Computed values

In the lab, ZnS (P63mc) shows a band gap of 3.87 eV.
Task: estimate the HSE06@PBE result for wurtzite zinc(II) sulfide.
Answer: computed band gap 3.49 eV

Measurements on GeS (Pnma) find a band gap of 1.6 eV (nanostructure, 60 layers, absorption edge).
Task: estimate the HSE06@PBE result for a 2D form of orthorhombic germanium(II) sulfide (Pnma, no. 62) (3-layer).
Answer: computed band gap 1.94 eV

Task: estimate the LDA+U result for monoclinic VSbO5 (Pm, no. 6).
Answer: computed band gap 0.48 eV

Q: What does HSE06 give for the (0001) surface of β-moly disilicide (11.0 Å thin film)?
A: The computed band gap is 0.00 eV.

Q: What does HSE03 give for Zn7CdS2Se2Te4 (Pm)?
A: The computed band gap is 1.19 eV.

Q: What does PBE give for monoclinic MoTa2VO8 (Cm, no. 8)?
A: The computed band gap is 0.00 eV.

Q: What does vdW-DF-cx give for the (100) surface of monoclinic sodium nickelate (5.0 Å thin film)?
A: The computed band gap is 0.23 eV.

Q: What does PBE give for the (11-20) surface of In2GaSbAs2 (P3m1) (8.8 Å film)?
A: The computed band gap is 0.79 eV.

Task: estimate the r2SCAN result for the (100) surface of orthorhombic TaMo2 (Fmmm, no. 69) (6.3 Å thin film).
Answer: computed band gap 0.00 eV

Q: What does r2SCAN give for the (010) surface of orthorhombic PdNiSi2 (Pmc2_1, no. 26) (11.9 Å thin film)?
A: The computed band gap is 0.00 eV.

When bulk PbO (α, P4/nmm) is measured, the band gap is 1.96 eV (direct).
Task: estimate the vdW-DF-C09 result for a 2D form of α-lead monoxide (P4/nmm, no. 129) (2-layer).
Answer: computed band gap 1.84 eV

Task: estimate the HSE06@PBE result for a sheet of In2TeSe (Cm) (1 layer).
Answer: computed band gap 2.11 eV

Experiment gives Al0.25Ga0.75N (alloy, amorphous) an optical gap of 4.1 eV (film, from transmission cutoff near 300 nm, UV-visible transmission).
Q: What does HSEsol give for Ga3AlN4 (Cm)?
A: The computed band gap is 3.65 eV.

Q: What does LAK give for the (001) surface of tetragonal barium dioxide (I4/mmm, no. 139) (13.5 Å thin film)?
A: The computed band gap is 2.93 eV.

In experiments on Ga0.6In0.4As (alloy, F-43m), the band gap is 0.9 eV (polycrystal, direct, n-type, extrapolated to 0 K, optical absorption).
Task: estimate the r2SCAN+D3(BJ) result for the (11-20) surface of In2Ga3As5 (R3m) (4.1 Å film).
Answer: computed band gap 1.81 eV

Measurements on bulk CdZnSe2 (alloy, F-43m) find a band gap of 2.1 eV (experimental value quoted from Adachi's 2009 compilation).
Q: What does PBEsol give for the (11-20) surface of rhombohedral CdZnSe2 (R3m, no. 160) (8.3 Å thin film)?
A: The computed band gap is 1.58 eV.